Benchmark for m-HfO2

Band gap. Calculations give 3.90 eV with DFT (LDA), 4.10 eV with TPSS, 5.65 eV with GW (G₀W₀@PBE), 6.24 eV with PBEsol-1/2, on the r2SCAN structure, 6.12 eV with RS-DDH, 4.11 eV with revPBE+D3, 6.45 eV with PBE0, 4.04 eV with PBE+D3(BJ), 5.63 eV with HSE06+D3(BJ)-ATM, 6.43 eV with evGW@r2SCAN, 6.18 eV with GW (G₀W₀@HSE06), 5.72 eV with mTASK, on the r2SCAN structure, 4.61 eV with r2SCAN+D4 and 5.83 eV with GW (G₀W₀@r2SCAN). In the lab it is 6.0 eV (monoclinic, approximate), 5.8 eV (monoclinic), 5.9 eV and 5.7 eV (monoclinic).

Shear modulus. Calculations give 89.64 GPa with MACE-MPA-0+D3(BJ) (machine-learned potential), 92.18 GPa with MACE-MPA-0 (machine-learned potential), 104.8 GPa with DFT-PBEsol, 106 GPa with DFT (LDA), 99.71 GPa with PET-OMAD-S (machine-learned potential), 97.8 GPa with PET-OMat-S (machine-learned potential), 103 GPa with DFT (r2SCAN), 98.79 GPa with DFT-PBE, 90.47 GPa with SevenNet-0 (machine-learned potential), 105 GPa with r2SCAN+rVV10, 103 GPa with r2SCAN+U and 95.04 GPa with SevenNet-l3i5+D3(BJ) (machine-learned potential). In the lab it is 109.2 GPa (powder, sonic resonance at room temperature).

Cohesive energy. Calculations give 7.53 eV/atom with the RPA on formation and cohesion (on r2SCAN's orbitals), 7.53 eV/atom with RPA, on the r2SCAN structure, 7.82 eV/atom with DFT (r2SCAN), 7.99 eV/atom with r2SCAN+rVV10 and 7.68 eV/atom with DFT-PBE. Experiment gives 7.81 eV per atom (monoclinic, atomization enthalpy at 298 K, thermochemical cycle) and 7.6959 eV per atom (monoclinic, 0 K).

Direct gap. Calculations give 5.75 eV with mBJ, 5.77 eV with hybrid DFT (HSE06), 4.25 eV with MS2, 5.83 eV with GW (G₀W₀@PBEsol), 4.05 eV with WC, 4.04 eV with DFT-PBEsol, 5.91 eV with GW (G₀W₀@r2SCAN), 6.27 eV with GW (G₀W₀@HSE06), 4.00 eV with DFT (LDA), 4.11 eV with DFT-PBE, 4.66 eV with DFT (r2SCAN), 6.53 eV with PBE0, 4.18 eV with revPBE+D3 and 5.31 eV with sX-LDA. Experiment gives 5.61 eV (smallest direct gap, monoclinic, powder, 300 K, diffuse reflectance).

Formation energy. Calculations give -3.486 eV/atom with DFT-PBE, -3.593 eV/atom with BEEF-vdW, -3.802 eV/atom with DFT (r2SCAN), -4.032 eV/atom with DFT (LDA), -3.638 eV/atom with hybrid DFT (HSE06), -3.633 eV/atom with DFT-PBEsol, -3.734 eV/atom with MACE-MPA-0 (machine-learned potential), -3.651 eV/atom with PBE0, -3.859 eV/atom with r2SCAN+rVV10, corrected for spin-orbit coupling, -3.626 eV/atom with SevenNet-l3i5+D3(BJ) (machine-learned potential), -3.807 eV/atom with B3LYP, -3.528 eV/atom with PBE+D3(BJ), -3.777 eV/atom with SCAN and -3.573 eV/atom with MS2. Measurements give -1145 kJ/mol, or -3.956 eV/atom (formation enthalpy, monoclinic), -1113 kJ/mol, or -3.8457 eV/atom (formation enthalpy, monoclinic, 298 K) and -1144.7 kJ/mol, or -3.9547 eV/atom (formation enthalpy, monoclinic, 298 K).

Static dielectric constant. Calculations give 18.72 with DFT-PBE, 16.87 with DFT (LDA), 16.9 with hybrid DFT (HSE06), 16.8 with PBE0, 17.48 with r2SCAN+D3(BJ)-ATM, 17.54 with DFT-PBEsol, 17 with r2SCANh and 17.67 with DFT (r2SCAN). In the lab it is 18 (monoclinic, 298 K, approximate).